r²SCAN predicts that Mo$_{2}$W (space group Fd$\bar{3}$m, #227) (keeping the WCr$_{2}$ lattice) has a density of states within about 0.2 eV of the Fermi level of 0.890 states/eV per atom.

r²SCAN gives PtHfTiSe$_{6}$ (space group P312, #149) a mean electron effective mass of 1.11 electron masses.

GGA-PBEsol predicts that ordered CaSe$_{0.25}$Te$_{0.75}$ (space group R3m, #160) has a lowest optical phonon at the zone centre (negative if imaginary) of 11.71 cm⁻¹.

PBE0 predicts that MgZn2SSe2 (space group P3m1) has a calculated smallest direct gap of 2.165 eV.

GGA-PBEsol gives PdRh2 (space group I4/mmm) a lowest optical phonon at the zone centre (negative if imaginary) of 140.1 cm⁻¹, a resistivity from phonons at 300 K (in the basal plane) of 9.167 μΩ cm, a resistivity from phonons at 300 K (along c) of 10.46 μΩ cm, an electron-phonon coupling constant λ of 0.435 and an electrons' mean free path at 300 K of 4.950 nm.

Experimentally, Ga2Al3N5 (alloy, P63mc) has a band gap of 5.0 eV (film, 10 K, band-edge photoluminescence peak). r²SCAN predicts that Ga2Al3N5 (space group I4/mmm) (at 4 GPa) has a calculated smallest direct gap of 3.640 eV.

rVV10+SOC gives PrHI$_{2}$ (space group P6$_{3}$/mmc, #194) (remark: doubtful: the gap is so narrow that the bands may be crossed or inverted) a calculated band gap of 0.02 eV.

r²SCAN predicts that Al$_{2}$NiY (space group P4/mmm, #123) has a density of states within about 0.4 eV of the Fermi level of 0.630 states/eV per atom.

HSE03 predicts that Zn$_{8}$Ni (space group I4/mmm, #139) (keeping the NiAg$_{8}$ lattice) has a calculated band gap of 0.00 eV.

GGA-PBEsol gives ordered Ga$_{0.25}$Al$_{0.75}$N (space group C2/m, #12) (at 4 gigapascals) (remark: without LO-TO splitting) a highest zone-center phonon frequency of 731 cm⁻¹.

HISS predicts that Pt$_{2}$ReTi$_{3}$ (space group P4/mmm, #123) has a volume of 15.2 Å³ per atom.

GGA-PBEsol predicts that Lu2Ru3Pt (space group R-3m) (remark: without LO-TO splitting) has a highest zone-center phonon frequency of 277 cm⁻¹.

r²SCAN predicts that Ti4ZnInP2 (space group P-6m2) has a density of 5.192 g/cm³, a mean distance to the nearest neighbour of 2.512 Å, a lattice constant a of 3.395 Å, a lattice constant c of 13.90 Å and a mean distance from the P site to its 6 nearest neighbours of 2.391 Å.

PET-OMat-S (machine-learned potential) gives Al$_{4}$NbZr (space group F$\bar{4}$3m, #216) (-0.5% (001) biaxial strain) an energy relative to the unstrained cell of 0.729 meV/atom and a mean in-plane stress, positive in tension of -1.381 GPa.

HSE06 gives Ga$_{2}$GeSe (space group I$\bar{4}$2d, #122) a calculated smallest direct gap of 1.199 eV.

HSEsol gives ordered SnSe$_{0.5}$Te$_{0.5}$ (space group R$\bar{3}$m, #166) a calculated band gap of 0.00 eV.